Simulation summary

According to HSE, CuAl$_{2}$O$_{4}$ [Fddd, no. 70] (remark: doubtful: it relaxed to a cell whose proportions differ from the given one's by over 8%) has a highest spin moment of any atom of 0.804 μ_B. According to r²SCAN, the neutral point defect V$_\text{As}$ (8-fold site) in CsMg$_{4}$As$_{3}$ [P4/mmm, no. 123] (32-atom cell) has a highest spin moment of any atom of 0.016 μ_B. In experiments on NaCrSe2 (R-3m), the ordered moment is 2.3 μB (for Cr, neutron diffraction). According to r2SCAN+rVV10, NaCrSe$_{2}$ [R3m, no. 160] has a highest spin moment of any atom of 3.086 μ_B. According to r²SCAN, Re substituting for Ag in AgNCO [P21/m] (1 in 8) (remark: doubtful: the result may have an error that comes from the set-up or the analysis) has a highest spin moment of any atom of 2.014 μ_B. At the r²SCAN level, CaMnF$_{6}$ [P312, no. 149] shows a highest spin moment of any atom of 2.568 μ_B. According to HSE, the point defect Se$_\text{Cl}$ in K$_{4}$HClBr$_{2}$ [P2/m, no. 10] (1 in 4) (remark: doubtful: differences from other cells or methods may come from unequal k-meshes, smearings or other settings) has a highest spin moment of any atom of 0.807 μ_B. At the r²SCAN level, the (100) KMoPO$_{5}$Cl surface [P4/nmm, no. 129] (6.4 Å film) shows a highest spin moment of any atom of 0.488 μ_B. At the r²SCAN level, the point defect W$_\text{Mo}$ (site 2 of 2) in Cu$_{3}$Mo$_{2}$O$_{9}$ [P-1, no. 2] (1 in 4) shows a highest spin moment of any atom of 0.694 μ_B. According to HSE, HfTiV2O8 [Imm2] has a highest spin moment of any atom of 1.417 μ_B. At the HISS level, a (100) film of Sr$_{2}$RhCuO$_{6}$ (about 10 Å thick, with C for the outermost O) shows a highest spin moment of any atom of 1.307 μ_B. At the r²SCAN level, the (110) Rb$_{2}$RhCo$_{2}$S$_{4}$ surface [Fmmm, no. 69] (4.9 Å film) shows a highest spin moment of any atom of 1.923 μ_B. According to HSE, Hg$_{6}$Zn$_{11}$FeSe$_{18}$ [P31m, no. 157] has a highest spin moment of any atom of 3.535 μ_B. At the PBEsol0 level, V substituting for Cu in delafossite LaCuO2 [R-3m] (1 in 8) (remark: doubtful: differences from other cells or methods may come from unequal k-meshes, smearings or other settings) shows a highest spin moment of any atom of 1.499 μ_B. When Ca3Co2O6 (R-3c) is measured, the ordered moment is 5.1 μB (rhombohedral, single crystal, for Co, single-crystal magnetization). At the r²SCAN level, Ca$_{3}$Co$_{2}$O$_{6}$ [R-3c, no. 167] shows a highest spin moment of any atom of 2.908 μ_B. At the LDA+U level, Ca$_{3}$MnN$_{3}$ [Cmcm, no. 63] shows a highest spin moment of any atom of 2.072 μ_B. According to MS-B86bl, RbNdO$_{2}$ [R-3m, no. 166] has a highest spin moment of any atom of 2.688 μ_B. According to r2SCAN+rVV10, PdRuF$_{6}$ [R-3, no. 148] has a highest spin moment of any atom of 1.386 μ_B. According to GGA-PBEsol, the (100) HfZr$_{2}$Cr$_{2}$N$_{5}$ surface [C2/m, no. 12] (10.4 Å film) (remark: doubtful: the result may have an error that comes from the set-up or the analysis) has a highest spin moment of any atom of 2.225 μ_B. According to r²SCAN, Bi_Zn in KZnB3O6 [P-1] (site fraction 1/4) (remark: doubtful: two programs disagree under PBEsol) has a highest spin moment of any atom of 0.178 μ_B. According to rVV10, Co substituting for Se in β-GaSe [P63/mmc] (1 in 16) has a highest spin moment of any atom of 1.280 μ_B. At the MVS level, EuBrI [Pnma] shows a highest spin moment of any atom of 6.667 μ_B. At the GGA-PBEsol level, Ba3MnGe2O8 [P-3m1] shows a highest spin moment of any atom of 4.080 μ_B. According to GGA-PBEsol, FeTi$_{2}$O$_{5}$ [P-1, no. 2] (remark: doubtful: it relaxed to a cell whose proportions differ from the given one's by over 8%) has a highest spin moment of any atom of 3.382 μ_B. According to HSE, the point defect Cu$_\text{Mn}$ in Mn$_{2}$GeBr$_{6}$ [C2/m, no. 12] (1 in 8) (remark: doubtful) has a highest spin moment of any atom of 4.562 μ_B.